Computed values

hybrid DFT (HSE06) predicts that Ti₃InN (Pm-3m, no. 221) ((001) biaxial strain, ε_∥ = +2%, ε_⊥ = 0) has a computed band gap of 0.00 eV.
DFT-LDA predicts that Hf6Ga2Si (P4/mmm) has a density of electronic states g(E) within roughly 0.2 eV on either side of the Fermi level of 1.003 states/eV per atom.
DFT-LDA gives HfTe₂ (P6₃mc, no. 186) a density of electronic states g(E) within roughly 0.2 eV on either side of the Fermi level of 0.280 states/eV per atom.
DFT (PBEsol) predicts that Mg4CdZnS6 (P2/m) (at 4 GPa) has an average volume per atom of 16.8 Å^3/atom.
evGW0@r²SCAN gives Mo₃Se₄Te₂ (P3m1, no. 156) (under 2 GPa) a computed lowest direct band-gap energy E_dir of 1.203 eV.
PET-MAD-S 1.6 (machine-learned potential) gives AlB4P5 (R3m) a formation energy per atom of -0.37 eV per atom.
PET-MAD-S 1.6+D3(BJ) (machine-learned potential) predicts that LaClAt₂ (R3m, no. 160) has an elastic stiffness constant C44 of 6.57 GPa and a Voigt-Reuss-Hill Poisson ratio ν_VRH of 0.272.
r²SCAN-L predicts that hcp Co has a density of electronic states g(E) within roughly 0.2 eV on either side of the Fermi level of 0.842 states/eV per atom, an average Fermi velocity of 3.725 10⁵ m/s, a spin polarisation near the Fermi level of -67.57 %, a maximum site-projected spin moment of 1.677 μ_B and a total-energy difference E − E_Pm-3n of -83.24 meV per atom. Measurements on Co (P63/mmc) find an ordered moment of 1.71 μB (powder, for Co).
v2-sregTM gives Ba₃SrNi₂Sb₂O₁₂ (P-4m2, no. 115) a density of electronic states g(E) within roughly 0.4 eV on either side of the Fermi level of 0.188 states/eV per atom.
GAM gives Sc₆Cu₄AlIn (Pmmm, no. 47) (remark: doubtful: it includes the strain energy of another functional's geometry) an energy relative to the I4/mmm ordering of -3.217 meV per atom.
rVV10 predicts that MnIrCoAl (P4/nmm, no. 129) (uniaxial [001] strain of +0.8%) has a magnetic moment of 1.05 μB per atom.
B3PW91 gives InGa₃P₂Sb₂ (Cmm2, no. 35) (uniaxial [100] strain of -1.5%) a computed band gap of 0.76 eV.
DFT (PBEsol) gives InSnO3 (P-31m) a lowest ω_opt(Γ) (< 0 if imaginary) of 96.49 1/cm.
DFT (PBEsol) gives full-Heusler CrCo₂Ge an orbital magnetic moment of the most magnetic element of -0.010 μ_B.
HLE16 predicts that Tl₂Te (P-3m1, no. 164) (ε_biax = +3% in the (0001) plane) has a computed band gap of 1.32 eV.
DFT (PBEsol) gives PtCuAl2 (Cmme) a compression modulus of 167 GPa.